Calculations on YNi₃Zn₉ [C2/m] with r2SCAN (remark: metallic, and in good metals electrons carry most of the heat) yield a Pugh's ductility index (B/G) of 2.28, a longitudinal elastic wave velocity (vl) of 4.88 km s⁻¹, a shear sound velocity of 2.57 km s⁻¹, a Debye velocity of 2.87 km s⁻¹, a Debye temperature of 354 K and a minimum phonon thermal conductivity of 0.96 W m⁻¹ K⁻¹. Calculations on AgZnInTe₃ [Cm] with r2SCAN+rVV10 yield a Pugh's ductility index (B/G) of 2.83, a longitudinal elastic wave velocity (vl) of 3.41 km s⁻¹, a shear sound velocity of 1.67 km s⁻¹, a Debye velocity of 1.88 km s⁻¹, a Debye temperature of 177 K and a minimum phonon thermal conductivity of 0.38 W m⁻¹ K⁻¹. With r2SCAN, we obtain for La₂IrAl₃ [P6₃/mmc] (remark: metallic, and in good metals electrons carry most of the heat) a Pugh's ductility index (B/G) of 2.22, a longitudinal elastic wave velocity (vl) of 4.23 km s⁻¹, a shear sound velocity of 2.25 km s⁻¹, a Debye velocity of 2.51 km s⁻¹, a Debye temperature of 270 K and a minimum phonon thermal conductivity of 0.63 W m⁻¹ K⁻¹. With r2SCAN, we obtain for Pd₅Pt₂Ag₂ [P-1] (remark: metallic, and in good metals electrons carry most of the heat) a Pugh's ductility index (B/G) of 3.29, a longitudinal elastic wave velocity (vl) of 4.31 km s⁻¹, a shear sound velocity of 2.00 km s⁻¹, a Debye velocity of 2.26 km s⁻¹, a Debye temperature of 270 K and a minimum phonon thermal conductivity of 0.75 W m⁻¹ K⁻¹. Calculations on Y₂CuAg₃ [P4mm] with r2SCAN (remark: metallic, and in good metals electrons carry most of the heat) yield a Pugh's ductility index (B/G) of 3.11, a longitudinal elastic wave velocity (vl) of 3.92 km s⁻¹, a shear sound velocity of 1.86 km s⁻¹, a Debye velocity of 2.09 km s⁻¹, a Debye temperature of 228 K and a minimum phonon thermal conductivity of 0.57 W m⁻¹ K⁻¹. Calculations on LaMgPt₂Si₂ [P-3m1] with r2SCAN (remark: metallic, and in good metals electrons carry most of the heat) yield a Pugh's ductility index (B/G) of 2.44, a longitudinal elastic wave velocity (vl) of 4.66 km s⁻¹, a shear sound velocity of 2.40 km s⁻¹, a Debye velocity of 2.68 km s⁻¹, a Debye temperature of 301 K and a minimum phonon thermal conductivity of 0.74 W m⁻¹ K⁻¹. With r2SCAN, we obtain for shortite Na₂Ca₂(CO₃)₃ a Pugh's ductility index (B/G) of 1.89, a longitudinal elastic wave velocity (vl) of 6.64 km s⁻¹, a shear sound velocity of 3.70 km s⁻¹, a Debye velocity of 4.12 km s⁻¹, a Debye temperature of 535 K and a minimum phonon thermal conductivity of 1.5 W m⁻¹ K⁻¹. Calculations on V2Cr2Al [R-3m] with r2SCAN (remark: metallic, and in good metals electrons carry most of the heat) yield a Pugh's ductility index (B/G) of 1.33, a longitudinal elastic wave velocity (vl) of 5.88 km s⁻¹, a shear sound velocity of 3.60 km s⁻¹, a Debye velocity of 3.98 km s⁻¹, a Debye temperature of 498 K and a minimum phonon thermal conductivity of 1.3 W m⁻¹ K⁻¹. Calculations on K₃Cr₁₁S₁₈ [C2/m] with r2SCAN yield a Pugh's ductility index (B/G) of 1.57, a longitudinal elastic wave velocity (vl) of 5.65 km s⁻¹, a shear sound velocity of 3.32 km s⁻¹, a Debye velocity of 3.68 km s⁻¹, a Debye temperature of 411 K and a minimum phonon thermal conductivity of 0.96 W m⁻¹ K⁻¹. Calculations on ordered Ba₁.₅Sr₀.₅Cu [C2/m] with r2SCAN+rVV10 (remark: metallic, and in good metals electrons carry most of the heat) yield a Pugh's ductility index (B/G) of 1.61, a longitudinal elastic wave velocity (vl) of 2.36 km s⁻¹, a shear sound velocity of 1.38 km s⁻¹, a Debye velocity of 1.53 km s⁻¹, a Debye temperature of 130 K and a minimum phonon thermal conductivity of 0.23 W m⁻¹ K⁻¹. With r2SCAN, we obtain for TaVMn [Imma] (remark: metallic, and in good metals electrons carry most of the heat) a Pugh's ductility index (B/G) of 1.89, a longitudinal elastic wave velocity (vl) of 5.38 km s⁻¹, a shear sound velocity of 3.00 km s⁻¹, a Debye velocity of 3.34 km s⁻¹, a Debye temperature of 410 K and a minimum phonon thermal conductivity of 1.1 W m⁻¹ K⁻¹. Calculations on CaAu2Sn [Fm-3m] with r2SCAN (remark: metallic, and in good metals electrons carry most of the heat) yield a Pugh's ductility index (B/G) of 4.84, a longitudinal elastic wave velocity (vl) of 2.96 km s⁻¹, a shear sound velocity of 1.19 km s⁻¹, a Debye velocity of 1.35 km s⁻¹, a Debye temperature of 144 K and a minimum phonon thermal conductivity of 0.38 W m⁻¹ K⁻¹. With r2SCAN, we obtain for Ti₄NiRh₃ [P4/mmm] (remark: metallic, and in good metals electrons carry most of the heat) a Pugh's ductility index (B/G) of 3.89, a longitudinal elastic wave velocity (vl) of 5.74 km s⁻¹, a shear sound velocity of 2.51 km s⁻¹, a Debye velocity of 2.84 km s⁻¹, a Debye temperature of 347 K and a minimum phonon thermal conductivity of 1.0 W m⁻¹ K⁻¹. Calculations on Sr₃CuIrO₆ [C2/c] with r2SCAN yield a Pugh's ductility index (B/G) of 2.07, a longitudinal elastic wave velocity (vl) of 5.20 km s⁻¹, a shear sound velocity of 2.82 km s⁻¹, a Debye velocity of 3.14 km s⁻¹, a Debye temperature of 390 K and a minimum phonon thermal conductivity of 1.0 W m⁻¹ K⁻¹. With r2SCAN, we obtain for Y₃Mg₂Au₃Zn [Amm2] (remark: metallic, and in good metals electrons carry most of the heat) a Pugh's ductility index (B/G) of 3.08, a longitudinal elastic wave velocity (vl) of 3.78 km s⁻¹, a shear sound velocity of 1.80 km s⁻¹, a Debye velocity of 2.02 km s⁻¹, a Debye temperature of 215 K and a minimum phonon thermal conductivity of 0.52 W m⁻¹ K⁻¹. Calculations on MnCu₄Zn₅ [P4/mmm] with r2SCAN (remark: metallic, and in good metals electrons carry most of the heat) yield a Pugh's ductility index (B/G) of 2.81, a longitudinal elastic wave velocity (vl) of 4.70 km s⁻¹, a shear sound velocity of 2.31 km s⁻¹, a Debye velocity of 2.59 km s⁻¹, a Debye temperature of 330 K and a minimum phonon thermal conductivity of 0.95 W m⁻¹ K⁻¹. With r2SCAN, we obtain for La4RhAu [P4/mcc] (remark: metallic, and in good metals electrons carry most of the heat) a Pugh's ductility index (B/G) of 6.81, a longitudinal elastic wave velocity (vl) of 2.72 km s⁻¹, a shear sound velocity of 0.95 km s⁻¹, a Debye velocity of 1.09 km s⁻¹, a Debye temperature of 104 K and a minimum phonon thermal conductivity of 0.27 W m⁻¹ K⁻¹. Calculations on ordered SnSb₀.₈As₀.₂ [I4/mmm] with r2SCAN+rVV10 (remark: metallic, and in good metals electrons carry most of the heat) yield a Pugh's ductility index (B/G) of 1.83, a longitudinal elastic wave velocity (vl) of 3.94 km s⁻¹, a shear sound velocity of 2.22 km s⁻¹, a Debye velocity of 2.47 km s⁻¹, a Debye temperature of 243 K and a minimum phonon thermal conductivity of 0.51 W m⁻¹ K⁻¹. Calculations on La₆Ir₃Au [P2₁/m] with r2SCAN (remark: metallic, and in good metals electrons carry most of the heat) yield a Pugh's ductility index (B/G) of 3.43, a longitudinal elastic wave velocity (vl) of 2.87 km s⁻¹, a shear sound velocity of 1.32 km s⁻¹, a Debye velocity of 1.48 km s⁻¹, a Debye temperature of 142 K and a minimum phonon thermal conductivity of 0.32 W m⁻¹ K⁻¹. With r2SCAN+rVV10, we obtain for OsO4 [I-42m] a Pugh's ductility index (B/G) of 1.42, a longitudinal elastic wave velocity (vl) of 2.34 km s⁻¹, a shear sound velocity of 1.41 km s⁻¹, a Debye velocity of 1.56 km s⁻¹, a Debye temperature of 188 K and a minimum phonon thermal conductivity of 0.47 W m⁻¹ K⁻¹. With r2SCAN+rVV10, we obtain for BaYCuSe3 [Cmcm] a Pugh's ductility index (B/G) of 1.84, a longitudinal elastic wave velocity (vl) of 4.01 km s⁻¹, a shear sound velocity of 2.25 km s⁻¹, a Debye velocity of 2.50 km s⁻¹, a Debye temperature of 253 K and a minimum phonon thermal conductivity of 0.55 W m⁻¹ K⁻¹. When FeGe (P6/mmm) is measured, the mean speed of sound is 3.06 km/s (powder, 298 K, 57Fe nuclear inelastic scattering). When FeGe (cubic B20, P213) is measured, the Debye temperature is 390 K (single crystal, calorimetric, low-temperature specific heat). Calculations on hexagonal iron monogermanide with r2SCAN (remark: metallic, and in good metals electrons carry most of the heat) yield a Pugh's ductility index (B/G) of 1.79, a longitudinal elastic wave velocity (vl) of 5.28 km s⁻¹, a shear sound velocity of 2.99 km s⁻¹, a Debye velocity of 3.33 km s⁻¹, a Debye temperature of 405 K and a minimum phonon thermal conductivity of 1.0 W m⁻¹ K⁻¹. Calculations on Cs₂Sn(IO₃)₆ [R-3] with r2SCAN yield a Pugh's ductility index (B/G) of 1.30, a longitudinal elastic wave velocity (vl) of 3.19 km s⁻¹, a shear sound velocity of 1.96 km s⁻¹, a Debye velocity of 2.17 km s⁻¹, a Debye temperature of 249 K and a minimum phonon thermal conductivity of 0.59 W m⁻¹ K⁻¹. With r2SCAN+rVV10, we obtain for TeSe₅ [C2] a Pugh's ductility index (B/G) of 1.76, a longitudinal elastic wave velocity (vl) of 2.70 km s⁻¹, a shear sound velocity of 1.53 km s⁻¹, a Debye velocity of 1.71 km s⁻¹, a Debye temperature of 167 K and a minimum phonon thermal conductivity of 0.35 W m⁻¹ K⁻¹. With r2SCAN, we obtain for YCr₂Si₂ [I4/mmm] (remark: metallic, and in good metals electrons carry most of the heat) a Pugh's ductility index (B/G) of 1.43, a longitudinal elastic wave velocity (vl) of 6.32 km s⁻¹, a shear sound velocity of 3.80 km s⁻¹, a Debye velocity of 4.21 km s⁻¹, a Debye temperature of 487 K and a minimum phonon thermal conductivity of 1.2 W m⁻¹ K⁻¹. Calculations on CeRh₂O₅ [Pnma] with r2SCAN yield a Pugh's ductility index (B/G) of 2.81, a longitudinal elastic wave velocity (vl) of 6.41 km s⁻¹, a shear sound velocity of 3.15 km s⁻¹, a Debye velocity of 3.54 km s⁻¹, a Debye temperature of 468 K and a minimum phonon thermal conductivity of 1.4 W m⁻¹ K⁻¹. Calculations on Ca₂Pd₅P₂ [P4/mmm] with r2SCAN (remark: metallic, and in good metals electrons carry most of the heat) yield a Pugh's ductility index (B/G) of 2.39, a longitudinal elastic wave velocity (vl) of 4.98 km s⁻¹, a shear sound velocity of 2.58 km s⁻¹, a Debye velocity of 2.89 km s⁻¹, a Debye temperature of 337 K and a minimum phonon thermal conductivity of 0.87 W m⁻¹ K⁻¹. With r2SCAN+rVV10, we obtain for Rh₂SbTe₂ [P6₃/mmc] (remark: metallic, and in good metals electrons carry most of the heat) a Pugh's ductility index (B/G) of 2.28, a longitudinal elastic wave velocity (vl) of 3.65 km s⁻¹, a shear sound velocity of 1.92 km s⁻¹, a Debye velocity of 2.14 km s⁻¹, a Debye temperature of 228 K and a minimum phonon thermal conductivity of 0.53 W m⁻¹ K⁻¹. Calculations on Ba₂YO₃Br [P4/nmm] with r2SCAN yield a Pugh's ductility index (B/G) of 1.76, a longitudinal elastic wave velocity (vl) of 4.35 km s⁻¹, a shear sound velocity of 2.47 km s⁻¹, a Debye velocity of 2.75 km s⁻¹, a Debye temperature of 295 K and a minimum phonon thermal conductivity of 0.67 W m⁻¹ K⁻¹. Calculations on CuZnP₂O₇ [P-1] with r2SCAN yield a Pugh's ductility index (B/G) of 2.36, a longitudinal elastic wave velocity (vl) of 6.83 km s⁻¹, a shear sound velocity of 3.55 km s⁻¹, a Debye velocity of 3.98 km s⁻¹, a Debye temperature of 536 K and a minimum phonon thermal conductivity of 1.6 W m⁻¹ K⁻¹. With r2SCAN, we obtain for Pt₂B [Fddd] (remark: metallic, and in good metals electrons carry most of the heat) a Pugh's ductility index (B/G) of 4.48, a longitudinal elastic wave velocity (vl) of 4.33 km s⁻¹, a shear sound velocity of 1.80 km s⁻¹, a Debye velocity of 2.03 km s⁻¹, a Debye temperature of 257 K and a minimum phonon thermal conductivity of 0.79 W m⁻¹ K⁻¹. Calculations on LaRhZn₂ [Cmcm] with r2SCAN (remark: metallic, and in good metals electrons carry most of the heat) yield a Pugh's ductility index (B/G) of 3.75, a longitudinal elastic wave velocity (vl) of 3.61 km s⁻¹, a shear sound velocity of 1.60 km s⁻¹, a Debye velocity of 1.81 km s⁻¹, a Debye temperature of 199 K and a minimum phonon thermal conductivity of 0.52 W m⁻¹ K⁻¹.